Computed values

GaLi in Fd3̄m, #227 by DFT-LDA -> average DOS within approximately ±0.2 eV of the Fermi level 0.182 states/eV per atom, average v_F 5.117 10⁵ m/s
LaAgO3 in R-3c, started as R3c by DFT (PBEsol) -> E_f -1.76 eV/atom
silver indium sulfide in R3̄m, #166 by DFT (r2SCAN) -> lattice constant a 3.788 angstrom, c-axis lattice parameter 19.26 angstrom, mass density 5.971 g/cm^3, average nearest-neighbor distance 2.682 angstrom; vs expt.: a = 3.76, c = 19.364 Å (diffraction); AgInS2 (chalcopyrite, I-42d): density 5 g/cm³ (low-temperature form)
NbVO₄ in I4̄m2, #119 by optB88-vdW -> average DOS within approximately ±0.2 eV of the Fermi level 0.553 states/eV per atom, spin polarization near the Fermi level 89.25 %, maximum site-projected spin moment 1.652 Bohr magnetons
palladium disulfide in P6₃/mmc, #194 by optB86b-vdW (remark: doubtful: it includes the strain energy of another functional's geometry) -> E_f -0.04 eV/atom; vs expt.: PdS2 (Pbca): formation enthalpy -0.281 eV/atom (298 K)
ZrSn₃S₄Se₄ in P3̄m1, #164 by vdW-DF -> calculated lowest direct bandgap 0.943 eV
ScSbSe₂Te in R3m, #160, +1.5% uniaxial strain along [1-100] by WC -> calculated lowest direct bandgap 0.579 eV
MoWS₂Se₂, ultrathin sheet by DFT (PBE) -> VBM depth below vacuum 5.48 eV
Fe₂BiTiO₆ in R3, #146 by DFT (r2SCAN) (remark: not the ground state) -> magnetic moment per atom 0.90 μB per atom
tetragonal calcium titanate in I4/mcm, #140, -3% uniaxial strain along [110] by DFT (PBE) (remark: doubtful) -> average electron effective mass 0.79 m_e
FePtCdPb in P4mm, on the lattice of FeNiCdPb by DFT (PBEsol) -> average nearest-neighbor distance 2.730 angstrom, mean distance d_avg of the 14 nearest atoms from the Pt site 2.973 angstrom
Ru3Pt in Pm-3m by DFT (PBEsol) -> volume per atom 13.7 Å3/atom
Hf₂PbBaO₆ in P4/mmm, #123 by DFT (PBEsol) -> volume per atom 14.2 Å3/atom
Ga₃In₄As₇ in R3m, #160, -3% biaxial strain in the (0001) plane by DFT (PBEsol) -> E_strained − E_unstrained 18.87 meV/atom, average of the two in-plane principal stresses (tension taken as positive) -4.099 GPa
GaAl2 in P-3m1, +1.5% uniaxial strain along [0001] by DFT (PBE) -> average DOS within approximately ±0.2 eV of the Fermi level 0.385 states/eV per atom, average v_F 14.46 10⁵ m/s, E_strained − E_unstrained 1.449 meV/atom, uniaxial stress (tension positive) 1.887 GPa
Ga₂InAg in C2/m, #12 by AM05 -> E_f 0.02 eV/atom
SnCdO₂ in P4/nmm, #129 by rev-vdW-DF2 -> lattice constant a 4.174 angstrom, c-axis lattice parameter 8.217 angstrom, mass density 6.103 g/cm^3, average nearest-neighbor distance 2.266 angstrom
Fe₃Hf in R3̄m, #166 by r2SCAN+rVV10 -> E_f 0.08 eV/atom
GaInSe₂ in P6̄m2, #187 by DFT-LDA -> calculated VBM–CBM gap 0.21 eV
CoFeB₂ in P2₁/m, #11 by MACE-MPA-0 (machine-learned potential) (remark: without LO-TO splitting) -> highest optical phonon frequency at Γ 703 cm⁻¹
PbBr2 in Cmce, +0.5% biaxial strain in the (001) plane by GW (G₀W₀@PBE) -> calculated VBM–CBM gap 3.69 eV; vs expt.: unstrained PbBr2 (Pnma): optical gap 3.93 eV (8 K, two-photon excitation spectroscopy)
indium monoselenide, ultrathin sheet by r2SCAN+SOC -> calculated lowest direct bandgap 1.975 eV
In₄SbP₃ in P4̄3m, #215 by DFT (PBE) -> volume per atom 28.8 Å3/atom
NiPtSi₂ in Pmn2₁, #31, +1.5% biaxial strain in the (010) plane by DFT (PBEsol) -> volume per atom 13.6 Å3/atom
scandium(III) selenide in Pnma, #62, -1% biaxial strain in the (100) plane by PBE0 -> calculated lowest direct bandgap 1.698 eV; vs expt.: unstrained Sc2Se3 (Fddd): band gap 2.13 eV
SnSiO4 in C2, +3% biaxial strain in the (100) plane, other dimensions held by HSE06@PBE -> calculated lowest direct bandgap 3.972 eV
ScZr₃ in Pm3̄m, #221 by DFT-LDA (remark: doubtful) -> electronic DOS g(E_F) 1.632 states/eV per atom
BiAgPI in R3m, #160 by DFT (PBEsol) -> volume per atom 25.7 Å3/atom
Co₄WNb in F4̄3m, #216 by MACE-MPA-0 (machine-learned potential) -> bulk modulus 239 GPa
PbAg2O2 in I41/amd by MACE-MPA-0 (machine-learned potential) -> volume per atom 17.6 Å3/atom; vs expt.: PbAg2O2 (C2/c): volume 17.30 Å³/atom (diffraction)
TiZrSr₂O₆ in P4/mmm, #123 by SevenNet-0 (machine-learned potential) -> volume per atom 13.6 Å3/atom
Ga₂CS in R3m, #160, +1% uniaxial strain along [0001] by PET-OMat-S (machine-learned potential) (remark: without LO-TO splitting) -> highest optical phonon frequency at Γ 583 cm⁻¹